Computed values

rock salt lead selenide, under an applied pressure of 4 GPa; PBEsol (remark: without LO-TO splitting); top zone-centre optical mode 81 cm^-1; vs expt.: PbSe (Fm-3m) at ambient pressure: zone-centre TO phonon 44 cm⁻¹ (300 K)
AlB2N2P in No. 119, +2.4% isotropic strain within the (001) plane; PBEsol; c13 123.5 GPa; c33 347.4 GPa; c44 180.1 GPa; strain energy per atom 12.96 meV/atom; half-trace of the in-plane stress tensor (compression negative) 9.069 GPa; VRH Poisson's ratio 0.182
NaNCO in R3m, +2% biaxial strain in the (11-20) plane; r2SCAN; cell length a 3.599 Å; cell parameter along the c axis 15.37 Å; density ρ 1.914 g/cm³; mean NN distance 1.510 Å; shortest Na–neighbor distance in the first coordination shell 2.439 Å; maximum distance from Na to its first-shell neighbors 2.521 Å; vs expt.: unstrained NaNCO (F5_1 type, R3m): density 1.937 g/cm³; unstrained NaNCO (R3m): a = 3.576, c = 15.1 Å
GaAlP2 in No. 156, -1% isotropic strain within the (0001) plane; PET-OMat-S+D3(BJ) (machine-learned potential); atomic volume 19.9 Å³/atom
indium(I) bromide in No. 63, lattice fixed to that of InI; HSE06@PBE; calculated energy gap 1.76 eV; vs expt.: unstrained InBr (Cmcm): band gap 2.13 eV (single crystal, 2 K, wavelength-modulated absorption)
WCu2Pt in P4/mmm; PBE; formation enthalpy 0.31 eV atom⁻¹
zinc blende lithium iodide in No. 216; PBEsol; atomic volume 31.7 Å³/atom; vs expt.: LiI (Fm-3m): volume 27.00 Å³/atom (diffraction)
rock salt yttrium nitride; PBEsol; bulk elastic modulus 171 GPa
ZnO in F-43m, -1% uniaxial strain along [001]; PBE+D3(BJ); calculated energy gap 0.87 eV; vs expt.: unstrained ZnO (zinc blende, F-43m): band gap 3.27 eV
rock salt lanthanum monosulfide in No. 225, +2% isotropic strain within the (001) plane; PBEsol; atomic volume 25.3 Å³/atom; vs expt.: unstrained LaS (Fm-3m): volume 25.08 Å³/atom (diffraction)
antifluorite rubidium selenide in No. 225, +1.2% isotropic strain within the (001) plane; HSE06@PBE; calculated direct gap Eg,dir 2.898 eV
wurtzite zinc sulfide; LDA+U; bulk elastic modulus 87 GPa; vs expt.: bulk modulus 76 GPa (single crystal)